Calculated properties

alpha-NbO2 (space group I41/a), -0.5% biaxial strain in the (001) plane | HSE06 | lattice constant a 13.64 Å | lattice constant c 5.965 Å | density 5.979 g/cm³ | mean distance to the nearest neighbour 1.942 Å | shortest distance from Nb to its first shell of neighbours 1.908 Å | longest distance from Nb to its first shell of neighbours 2.166 Å [experiment: unstrained NbO2 (tetragonal, I41/a): density = 5.9 g/cm³ (theoretical density); unstrained NbO2 (tetragonal, distorted rutile superstructure, I41/a): a = 13.71, c = 5.985 Å (X-ray diffraction)]
wolframite InTaO₄ (space group P2/c), +0.5% biaxial strain in the (001) plane | HSE06 | lattice constant a 4.864 Å | lattice constant b 5.833 Å | lattice constant c 5.145 Å | density 8.188 g/cm³ | mean distance to the nearest neighbour 1.963 Å | shortest distance from O to its first shell of neighbours 1.892 Å [experiment: InTaO4 (wolframite, P2/c): a = 4.826, b = 5.775, c = 5.155 Å (powder XRD, on the paper's own axes)]
Zr₅TaSi₄ (space group P4/m) | r2SCAN | lattice constant a 6.976 Å | lattice constant c 3.734 Å | density 6.848 g/cm³ | mean distance to the nearest neighbour 2.619 Å | shortest distance from Si to its first shell of neighbours 2.437 Å | longest distance from Si to its first shell of neighbours 2.852 Å
Rb₂Ag₂HfTe₄ (space group C2/m), +2% biaxial strain in the (001) plane | r2SCAN | lattice constant a 16.77 Å | lattice constant b 4.454 Å | lattice constant c 8.515 Å | density 6.021 g/cm³ | mean distance to the nearest neighbour 3.055 Å | shortest distance from Hf to its first shell of neighbours 2.933 Å
Ti₂Co₃Ni₂Al₃ (space group P4mm) | PBEsol (remark: doubtful: the run may have ended in a false, metastable or unconverged electronic or spin state) | lattice constant a 2.835 Å | lattice constant c 14.91 Å | longest distance from Ni to its first shell of neighbours 2.886 Å
MoO3 (space group Cc) | r2SCAN | lattice constant a 9.286 Å | lattice constant b 5.315 Å | density 4.359 g/cm³ | β of the conventional cell 125.8 ° [experiment: MoO3 (orthorhombic, Pnma): density = 4.692 g/cm³]
TiOCl (space group Pmmn), -1.5% uniaxial strain along [010] | r2SCAN+D3(BJ) | lattice constant a 3.244 Å | lattice constant b 3.929 Å | lattice constant c 7.489 Å | density 3.456 g/cm³ | mean distance to the nearest neighbour 2.113 Å | shortest distance from Ti to its first shell of neighbours 1.968 Å [experiment: TiOCl (Pmmn): a = 3.361, b = 3.786, c = 8.045 Å (diffraction, on the paper's own axes); unstrained TiOCl (Pmmn): density = 3.14 g/cm³ (298 K)]
Co₅Cu (space group P2/m), +3% biaxial strain in the (010) plane | PBEsol | lattice constant a 4.406 Å | lattice constant b 2.407 Å | lattice constant c 6.201 Å | density 9.045 g/cm³ | mean distance to the nearest neighbour 2.407 Å | shortest distance from Co to its first shell of neighbours 2.407 Å
NdNiAl₂ (space group Cmcm), +2% uniaxial strain along [001] | PBEsol | lattice constant a 4.042 Å | lattice constant b 10.31 Å | lattice constant c 7.049 Å | density 5.808 g/cm³ | mean distance to the nearest neighbour 2.532 Å | shortest distance from Al to its first shell of neighbours 2.452 Å
alpha-MnSO₄, -3.6% biaxial strain in the (001) plane | r2SCAN | lattice constant a 5.095 Å | lattice constant b 7.769 Å | lattice constant c 7.059 Å | density 3.589 g/cm³ | mean distance to the nearest neighbour 1.576 Å | shortest distance from O to its first shell of neighbours 1.460 Å [experiment: MnSO4 (Cmcm): a = 5.267, b = 8.046, c = 6.848 Å (diffraction, on the paper's own axes); unstrained MnSO4 (α, Cmcm): density = 3.47 g/cm³ (X-ray density, from lattice constants)]
FePt6Ni (space group P4/mmm), +4.5% biaxial strain in the (001) plane | PBEsol | lattice constant a 5.676 Å | lattice constant c 7.220 Å | density 18.35 g/cm³ | mean distance to the nearest neighbour 2.698 Å | shortest distance from Fe to its first shell of neighbours 2.697 Å | longest distance from Fe to its first shell of neighbours 2.838 Å
BaMgZn2 (space group R3m), -1% uniaxial strain along [0001] | r2SCAN | lattice constant a 4.508 Å | lattice constant c 18.59 Å | density 4.451 g/cm³ | mean distance to the nearest neighbour 2.867 Å | shortest distance from Zn to its first shell of neighbours 2.604 Å | longest distance from Zn to its first shell of neighbours 2.792 Å
Mg4Te3S (space group Amm2) | HSE06 | lattice constant a 4.469 Å | lattice constant b 10.89 Å | lattice constant c 10.46 Å | density 3.340 g/cm³ | mean distance to the nearest neighbour 2.627 Å
Mo₄WAl (space group C2/m), +1% biaxial strain in the (001) plane | r2SCAN | lattice constant a 9.991 Å | lattice constant b 3.177 Å | lattice constant c 6.278 Å | density 10.49 g/cm³ | mean distance to the nearest neighbour 2.692 Å | shortest distance from Mo to its first shell of neighbours 2.665 Å
AgTeS₂ (space group Pmn2₁), +1% biaxial strain in the (010) plane | r2SCAN | lattice constant a 3.689 Å | lattice constant b 7.445 Å | lattice constant c 7.370 Å | density 4.915 g/cm³ | mean distance to the nearest neighbour 2.371 Å | shortest distance from Te to its first shell of neighbours 2.315 Å
HfN (space group P-62m), -1.5% biaxial strain in the (0001) plane | r2SCAN | lattice constant a 5.298 Å | lattice constant c 3.047 Å | density 12.95 g/cm³ | mean distance to the nearest neighbour 2.179 Å | shortest distance from Hf to its first shell of neighbours 2.163 Å | longest distance from Hf to its first shell of neighbours 2.213 Å [experiment: unstrained HfN (NaCl type, Fm-3m): density = 13.936 g/cm³ (powder, 302 K, X-ray diffraction)]
Zr₅Sb₄ (space group P6₃/mcm), -2% biaxial strain in the (11-20) plane | r2SCAN | lattice constant a 8.726 Å | lattice constant c 5.839 Å | density 7.986 g/cm³ | mean distance to the nearest neighbour 2.892 Å | shortest distance from Zr to its first shell of neighbours 2.849 Å | longest distance from Zr to its first shell of neighbours 3.128 Å
SnSi₆C₃Ge₄ (space group Imm2) | r2SCAN | lattice constant a 3.548 Å | lattice constant b 3.644 Å | lattice constant c 36.24 Å | density 4.350 g/cm³ | mean distance to the nearest neighbour 2.161 Å
GdGa₂ (space group P6/mmm), +1% uniaxial strain along [1-100] | PBEsol | lattice constant a 4.217 Å | lattice constant c 4.056 Å | density 7.933 g/cm³ | mean distance to the nearest neighbour 2.668 Å | shortest distance from Ga to its first shell of neighbours 2.425 Å | longest distance from Ga to its first shell of neighbours 2.434 Å [experiment: unstrained GdGa2 (AlB2 type, P6/mmm): a = 4.223, c = 4.137 Å]
CoPt₂Ni₃Si₆ (space group P4mm) | r2SCAN | lattice constant a 3.246 Å | lattice constant c 14.23 Å | density 8.785 g/cm³ | mean distance to the nearest neighbour 2.321 Å
C₁₈H₁₆N₄O₂ (space group P1̄) | r2SCAN+D3(BJ) | lattice constant a 5.269 Å | lattice constant c 10.33 Å | density 1.493 g/cm³ | mean distance to the nearest neighbour 1.155 Å | shortest distance from H to its first shell of neighbours 1.081 Å | longest distance from H to its first shell of neighbours 1.093 Å [experiment: a = 5.416, b = 7.29, c = 10.426 Å (single crystal, 293 K, single-crystal X-ray diffraction, on the paper's own axes)]
V₅Ge₃ (space group P6₃/mcm), -2% uniaxial strain along [1-100] | r2SCAN (remark: doubtful) | lattice constant a 7.170 Å | lattice constant c 4.953 Å | density 7.018 g/cm³ | mean distance to the nearest neighbour 2.465 Å | shortest distance from Ge to its first shell of neighbours 2.446 Å | longest distance from Ge to its first shell of neighbours 2.974 Å [experiment: unstrained V5Ge3 (D8_8 type, P63/mcm): a = 7.273, c = 4.958 Å (hot-pressed specimen with 40 at-% Ge, X-ray diffraction)]
Nb₅Mn₄Ru (space group P4/mmm), +1% biaxial strain in the (001) plane | r2SCAN | lattice constant a 3.101 Å | lattice constant c 15.31 Å | density 8.858 g/cm³ | mean distance to the nearest neighbour 2.656 Å | shortest distance from Mn to its first shell of neighbours 2.633 Å | longest distance from Mn to its first shell of neighbours 2.684 Å
Cs₂CaMn₂Te₄ (space group C2/m), +0.8% biaxial strain in the (010) plane | r2SCAN | lattice constant a 17.37 Å | lattice constant b 4.543 Å | lattice constant c 9.084 Å | density 4.529 g/cm³ | mean distance to the nearest neighbour 3.023 Å | shortest distance from Te to its first shell of neighbours 2.687 Å